Calculations on tetragonal Ga₂Se₂Te (I4₁md, No. 109) with r2SCAN yield a wavenumber of the lowest-lying optical phonon at the Brillouin zone centre (negative if imaginary) of 45.03 cm⁻¹, a mean phonon thermal conductivity κ_ph at a temperature of 300 K of 3.047 W/mK, a κ_L (⊥ c, 300 K) of 3.109 W/mK, a c-axis phonon thermal conductivity κ_ph at T = 300 K of 2.923 W/mK and a Tr(κ_L)/3 at 300 K with zero isotopic mass variance of 3.092 W/mK. Calculations on orthorhombic AlInSc₂N₄ (Cmmm, No. 65) with PBEsol (remark: doubtful) yield an ε_s of 45.8. Calculations on hexagonal ScCaB₄ (P6/mmm, No. 191) with HSE06 yield a theoretical band gap E_g of 0.00 eV. Calculations on cubic NiRhTi₆ (Pm-3, No. 200) with HSE06 yield a N(E) within ~0.2 eV of E_F of 0.859 states/eV per atom. Calculations on tetragonal AuCsC₂ (P4/mmm, No. 123) with PBEsol (remark: without LO-TO splitting) yield a highest phonon wavenumber at q = 0 (without LO–TO splitting) of 1993 cm⁻¹. In the lab, it shows a highest zone-centre phonon of 1993 cm⁻¹ (powder, Raman). With r2SCAN, we obtain for tetragonal CaSr₂BN₃ (P4/mmm, No. 123) a harmonic mean of the directional hole effective masses of 0.672 m_0. With PBEsol, we obtain for RbAlTe2 (C2/c) a theoretical band gap E_g of 1.87 eV. Calculations on monoclinic Al₃CuSc₂ (Cm, No. 8) with HSE12s yield a theoretical band gap E_g of 0.00 eV. Calculations on GaAl4P2N3 (C2) with r2SCAN yield a harmonic mean of the directional hole effective masses of 1.644 m_0, a frequency of the highest optical mode at Γ in the computed cell of 649.5 cm⁻¹ and an excess enthalpy over a mechanical mixture of I-4 GaAl₄P₅ and I-4 GaAl₄N₅ of 187.1 meV/atom. Calculations on Cd5SSe3Te (R3m) (at 4 GPa) with HSE06 yield an a of 4.262 Å, a lattice constant c of 52.36 Å, a volumetric mass density of 5.797 g/cm3, an average nearest-neighbor distance ⟨d_NN⟩ of 2.586 Å, a smallest first-neighbour distance of cadmium of 2.486 Å and a longest center-to-vertex distance in the Cd coordination polyhedron of 2.760 Å. Calculations on LiGeAs (R-3m) with r2SCAN+rVV10 yield a wavenumber of the lowest-lying optical phonon at the Brillouin zone centre (negative if imaginary) of 60.62 cm⁻¹. Calculations on α-beryllium monoxide (-2.25% uniaxial strain along [0001]) with PBEsol yield a theoretical E_g (direct) of 7.511 eV. As measured, unstrained BeO (P63mc) has a band gap of 10.6 eV. Calculations on scheelite-type lutetium vanadate (-1.2% biaxial strain in the (110) plane) with r2SCAN yield a wavenumber of the lowest-lying optical phonon at the Brillouin zone centre (negative if imaginary) of 114.4 cm⁻¹, a relative permittivity ε_r (electronic contribution, averaged over directions) of 4.898 and a long-wavelength refractive index n_∞ averaged over polarisation directions of 2.213. Calculations on trigonal NiPtSi (P3m1, No. 156) with MACE-MPA-0 (machine-learned potential) yield a G_Hill of 45.38 GPa, a Hill Young's modulus E_H of 124.8 GPa, an elastic constant C11 of 266.8 GPa, an elastic constant C12 of 166.1 GPa, an elastic constant C13 of 134.7 GPa and an elastic constant C33 of 166.1 GPa. Calculations on CuGaSnSe4 (I-4) with PET-OMat-S (machine-learned potential) (remark: without LO-TO splitting) yield a highest phonon wavenumber at q = 0 (without LO–TO splitting) of 227 cm⁻¹. With HSE06, we obtain for tetragonal Ir₃W₂Nb (P4/mmm, No. 123) (remark: doubtful: it includes the strain energy of another functional's geometry) a ΔH_f of -0.44 eV/atom.